DFT results

formula & symmetry & case & functional & remark & result & lab value \\
\hline
CdZnSSe & P3m1, trigonal & +1.2% uniaxial strain along [0001] & GGA-PBEsol & - & lattice constant a 3.994 Å; lattice constant c 6.797 Å; density 5.108 g/cm³; mean distance to the nearest neighbour 2.443 Å; shortest distance from S to its first shell of neighbours 2.405 Å; longest distance from S to its first shell of neighbours 2.514 Å & - \\
ZrGeSi2O8 & C2/m, monoclinic & - & GGA-PBEsol & - & transverse speed of sound in a polycrystal 5.180 km/s; elastic Debye temperature 812.5 K & - \\
InY2AlN4 & P3m1, trigonal & +1% biaxial strain in the (0001) plane & GGA-PBEsol & - & lattice constant a 3.633 Å; lattice constant c 10.83 Å; density 5.041 g/cm³; mean distance to the nearest neighbour 2.089 Å; shortest distance from In to its first shell of neighbours 2.172 Å; longest distance from In to its first shell of neighbours 2.183 Å & - \\
NiAs-type CrAs & - & - & SevenNet-l3i5 (machine-learned potential) & - & volume 16 Å³ per atom & CrAs (Pnma): volume 15.57 Å³/atom (diffraction) \\
Cd2Hg2Cl3I5 & Pmm2 & - & PBE+D3(BJ) & - & lattice constant a 4.309 Å; lattice constant b 4.388 Å; lattice constant c 22.40 Å; density 5.359 g/cm³; mean distance to the nearest neighbour 2.702 Å; shortest distance from Cd to its first shell of neighbours 2.519 Å & - \\
cubic SrZrO3 & Pm-3m & - & DFT-LDA & - & volume 14 Å³ per atom & SrZrO3 (Pnma): volume 13.79 Å³/atom (diffraction) \\
TaW3S8 & Pmm2 & - & r²SCAN & - & calculated band gap 0.0 eV & - \\
AuCuV2S4 & P-6m2 & - & AM05 & - & calculated band gap 0.0 eV & - \\
InB5N6 & P-6m2, hexagonal & - & DFT-LDA & doubtful & density of states within about 0.4 eV of the Fermi level 0.088 states/eV per atom & - \\
TiAl12 & Im-3, cubic & - & GGA-PBEsol & - & lowest optical phonon at the zone centre (negative if imaginary) 120.7 cm⁻¹ & - \\
MgPbBi2 & P4/mmm, tetragonal & -1.2% biaxial strain in the (001) plane & PET-OMAD-S (machine-learned potential) & - & energy relative to the unstrained cell 0.938 meV/atom; mean in-plane stress, positive in tension -0.435 GPa & - \\
GaAlNP & Pmm2, orthorhombic & +0.75% uniaxial strain along [100] & GGA-PBEsol & - & longest distance from Al to its first shell of neighbours 1.966 Å; mean transverse strain -0.228 % & - \\